Within DFT (r2SCAN), Rb2Al2AsP (P2/m) (superlattice, 1/1 stacking) is found to have a mean atomic volume of 26.9 Å³/atom.
Within DFT (PBEsol), C54 TiGe2 is found to have a mean atomic volume of 15.5 Å³/atom. Experiment gives it a volume of 15.97 Å³/atom (diffraction).
Within optPBE-vdW, MnNiSeS (Pmm2) (1 + 1 superlattice) is found to have a mean atomic volume of 18.2 Å³/atom.
CdHgAs4 (F222) was studied in DFT (r2SCAN), where its mean atomic volume equals 25.7 Å³/atom.
Within MACE-MPA-0 (machine-learned potential), NbAs2 (C2/m) is found to have a mean atomic volume of 18.1 Å³/atom. Experimentally, NbAs2 (C2/m) has a volume of 18.01 Å³/atom (295 K, diffraction).
Within DFT (r2SCAN), Mo4Rh2CoNi (P21/m) (superlattice, 2/2 stacking) is found to have a mean atomic volume of 13.7 Å³/atom.
WHfS4 (Cmm2) was studied in rev-vdW-DF2, where its mean atomic volume equals 19.9 Å³/atom.
wurtzite HgTe (P63mc) was studied in PET-OMat-S+D3(BJ) (machine-learned potential), where its mean atomic volume equals 35.2 Å³/atom. In experiments on HgTe (F-43m), the volume is 34.01 Å³/atom (diffraction).
GaAlO3 (R3c) was studied in DFT (r2SCAN), where its mean atomic volume equals 9.1 Å³/atom.
AlY3C (Pm-3m) was studied in DFT (PBEsol), where its mean atomic volume equals 22.6 Å³/atom.
CsKCAs2 (C2/m) (2 + 2 superlattice) was studied in hybrid DFT (HSE06), where its mean atomic volume equals 37.4 Å³/atom.
LaPtGe2 (Cmcm) was studied in MACE-MPA-0 (machine-learned potential), where its mean atomic volume equals 21.6 Å³/atom.